A (0001) slab of hcp terbium (t_film = 5.6 Å) was studied in GGA-PBEsol, where its mean density of states in a window of roughly ±0.2 eV centred on EF equals 7.450 states/eV per atom, its spin polarization around the Fermi energy equals -76.85 % and its maximum local spin moment equals 5.829 μB.
A neutral O vacancy (Vac_O) in rutile vanadium dioxide (24-atom supercell) was studied in GGA-PBEsol, where its mean outward NN displacement Δr around the defect equals 0.326 Å and its maximum atomic displacement in the host lattice equals 0.386 Å.
Within revPBE+D3(BJ), a neutral In vacancy (V_In) in ordered In0.25Ga0.75P in R3m (32-atom cell, μi = μi(pure element)) (remark: doubtful: it includes the strain energy of another functional's geometry) is found to have a defect formation enthalpy ΔHf of 3.15 eV.
A neutral As vacancy (V_As) in ordered AlP0.75As0.25 in Cm (32-atom supercell) was studied in HSE, where its computed widest gap in the density of states around EF equals 1.144 eV, its computed E_LUMO − E_HOMO equals 0.802 eV, its total magnetic moment per cell equals 1 μB and its maximum local spin moment equals 0.057 μB.
Within rev-vdW-DF2, a nanosheet of PdBr2 (palladium(II) bromide) in R-3m (1L) is found to have a mean density of states in a window of roughly ±0.2 eV centred on EF of 2.105 states/eV per atom.
A P dopant on an O site (P_O) (site 3 of 3) in Na14Mn2O9 in P-3 (1 out of 9) was studied in GGA-PBEsol, where its a-axis lattice constant equals 6.808 Å, its unit-cell edge length c equals 9.642 Å, its average distance from the impurity site to the 8 nearest atoms equals 2.698 Å and its change in cell volume per atom equals 9.006 %.
Within GGA-PBE, In2Al2P3As in Pmm2 is found to have an a-axis lattice constant of 4.090 Å, a cell length b of 8.156 Å, a unit-cell edge length c of 5.784 Å, a mass per unit volume of 3.885 g/cc, an average nearest-neighbor distance of 2.457 Å and an average distance from Al to its 4 nearest neighbors of 2.429 Å.
A neutral O vacancy (site 1 of 3) in ZrSn3O8 in Immm (24-atom cell) was studied in r²SCAN, where its mean outward NN displacement Δr around the defect equals -0.057 Å and its maximum atomic displacement in the host lattice equals 0.165 Å.
Within GGA-PBE, a (110) slab of face-centered cubic gold (t_film = 13.3 Å) is found to have a work function φ of 4.95 eV. Experiment gives it a work function of 5.28 eV (fcc, (110) 1x2 reconstructed, (110) face, UPS secondary electron cut-off).
Ag2NiSn in Pmn2_1 was studied in SevenNet-l3i5 (machine-learned potential), where its Voigt–Reuss–Hill shear modulus equals 19.48 GPa and its Hill-averaged Young's modulus equals 55.01 GPa.
ordered AlAs0.5Sb0.5 in P3m1 was studied in GGA-PBE, where its ΔHf equals -0.29 eV/atom.
Within GGA-PBE, an I dopant on a Se site (I_Se) in PdSeS in P2_1/c (1 out of 8) (remark: doubtful: it includes the strain energy of another functional's geometry) is found to have an energy of substitution of 0.84 eV.